First-principles data

| Formula | Symmetry | Method | V/N [Å³ per atom] | measured |
|---|---|---|---|---|
| C40 CrSi2 | P6222 | RPBE | 12.1 | volume 12.02 Å³/atom (diffraction) |
| Mn3Si | Fm-3m | LAK | 13.9 | volume 11.67 Å³/atom (diffraction) |
| rutile GeO2 | - | HSEsol | 9.1 | volume 9.23 Å³/atom (diffraction) |
| B1 CeS | - | B3LYP | 25.4 | volume 24.11 Å³/atom (diffraction) |
| Ba2YTaO6 | Fm-3m | PBE0 | 15.0 | - |
| Tl2SnS3 | C2/m | LAK | 30.0 | volume 27.15 Å³/atom (diffraction) |
| Sr(OH)2 | Pnma | r²SCAN0 | 11.5 | - |
| wolframite NiWO4 | - | r²SCAN+rVV10 | 10.5 | volume 10.65 Å³/atom (diffraction) |
| monoclinic NaSbS2 | - | SCAN | 23.8 | NaSbS2 (P-1): volume 23.95 Å³/atom (diffraction) |
| cubic Na2WO4 | - | PET-MAD (a learned potential that was trained on r²SCAN), at its own relaxed structure and not DFT's | 13.3 | volume 13.59 Å³/atom (298 K, diffraction) |
| Ni3Sn-type Mg0.75Cd0.25 | - | MS2 | 21.2 | - |
| monoclinic CuF2 | P21/c | SCAN | 11.4 | volume 11.57 Å³/atom (diffraction) |
| Rh2TiSn | I4/mmm | SCAN | 15.3 | - |
| hcp Co | P63/mmc | r2SCAN | 10.6 | volume 11.07 Å³/atom (diffraction) |
| Mn2Al3Si3O11(OH)3 | P21/m | revTPSS | 9.2 | volume 9.33 Å³/atom (diffraction) |
| EuZn2P2 | P-3m1 | BEEF-vdW | 20.4 | - |